formula; symmetry; system; functional; remark; result; observed
bcc Co; -; double counting: fixed, bands: r2scan, kelvin: 600; r²SCAN+DMFT at 600 K with a fixed double counting, paramagnetic, with an assumed rate for phonons; -; DMFT resistivity at 600 K 38 μΩ·cm; -
NiTlNaF6; P-31c; -; HSE06 hybrid DFT; the magnetic order is undecided; "largest atom-resolved magnetic moment 1.76 μ_B; saturation magnetization 0.18 T; E(lowest non-FM order) − E(FM) 0.0 meV per magnetic atom"; -
ScGaB2O6; R-3; -; r²SCAN, of the electrons alone, at long wavelengths; -; "refractive index anisotropy (Δn) 0.083; refractive index 1.889"; -
V2FeAgO7; P-1; -; r2SCAN meta-GGA; -; volume per atom 12.8 Å³/atom; volume = 12.93 Å³/atom (293 K, diffraction)
CoCaIO6; P312; -; r2SCAN meta-GGA; -; enthalpy of formation -1.41 eV atom⁻¹; -
Tm3MgIr4; R-3m; (11-20) surface; r2SCAN meta-GGA; -; surface energy per unit area 1.83 J m-2; -
Y2O4; C2/m; -; r2SCAN meta-GGA; -; "modulus of elasticity in shear 48 GPa; elastic modulus 131 GPa"; -
In2HgCu2S5; Cm; -; r2SCAN meta-GGA; -; bulk modulus B 69 GPa; -
SiS2; P21/c; -; r²SCAN+rVV10; -; "modulus of elasticity in shear 12 GPa; elastic modulus 30 GPa"; -
WTiN2; P4/mmm; -; r2SCAN meta-GGA; -; "modulus of elasticity in shear 129 GPa; elastic modulus 343 GPa"; -
InZn3CuS5; P1; -; DD-r²SCANH with spin-orbit coupling; -; calculated VBM–CBM gap 2.46 eV; -
Sn7Sc3; Cmmm; -; r²SCAN, from the optical spectrum; -; free-carrier plasma energy 3.98 eV; -